First-principles data

r2SCAN+rVV10 predicts that C22H32S4 (space group P-1) has an atomic volume of 8.7 Å^3/atom. As measured, it has a volume of 9.39 Å³/atom (293 K, diffraction).
r2SCAN predicts that orthorhombic Ru5MnTa6 (space group No. 71) has an atomic volume of 15.5 Å^3/atom.
r2SCAN gives tetragonal Cu2MgSc3 (space group No. 123) an atomic volume of 19.2 Å^3/atom.
r2SCAN+rVV10 gives BaSrRh2Ge2 (space group P4mm) an atomic volume of 26.6 Å^3/atom.
r2SCAN gives TiVB4 (space group P6/mmm) an atomic volume of 8.1 Å^3/atom.
r2SCAN gives trigonal RuSnCaO6 (space group No. 163) an atomic volume of 13.1 Å^3/atom.
r2SCAN predicts that tetragonal AlIr2NbLa (space group No. 119) has an atomic volume of 20.0 Å^3/atom.
r2SCAN+U predicts that trigonal CaCrP2O8 (space group No. 147) has an atomic volume of 11.3 Å^3/atom.
r2SCAN gives Ag2PbInF8 (space group P-1) an atomic volume of 14.6 Å^3/atom.
r2SCAN predicts that cubic CeCaF6 (space group No. 225) has an atomic volume of 21.6 Å^3/atom.
r2SCAN+U predicts that CaPm3Mn4O12 (space group Pm) has an atomic volume of 11.4 Å^3/atom.
r2SCAN+rVV10 gives orthorhombic Ba2US5H (space group No. 36) an atomic volume of 25.4 Å^3/atom.
r2SCAN predicts that cubic Al8Ir4Fe3 (space group No. 221) has an atomic volume of 13.4 Å^3/atom.
r2SCAN predicts that hexagonal Fe6HfSi6 (space group No. 191) has an atomic volume of 12.5 Å^3/atom.
r2SCAN gives tetragonal Ti3ZnLa2O10 (space group No. 119) an atomic volume of 12.3 Å^3/atom.
r2SCAN gives monoclinic BiAgRb2F6 (space group No. 14) an atomic volume of 19.3 Å^3/atom.
r2SCAN gives monoclinic AlZn3Ag2 (space group No. 12) an atomic volume of 16.1 Å^3/atom.
r2SCAN predicts that monoclinic TaAmYb2O6 (space group No. 14) has an atomic volume of 13.7 Å^3/atom.
r2SCAN predicts that cubic Cu3NaK4F12 (space group No. 229) has an atomic volume of 13.3 Å^3/atom.
r2SCAN predicts that Pm3AuO6 (space group P-1) has an atomic volume of 14.7 Å^3/atom.
r2SCAN gives Nd3Co3Ga (space group Cmcm) an atomic volume of 20.9 Å^3/atom.
r2SCAN+U predicts that tetragonal FeCuSr2O6 (space group No. 123) has an atomic volume of 11.3 Å^3/atom.
r2SCAN gives cubic Ti3PbBa4O12 (space group No. 229) an atomic volume of 13.4 Å^3/atom.
r2SCAN gives monoclinic Ga9Fe2 (space group No. 14) an atomic volume of 15.7 Å^3/atom.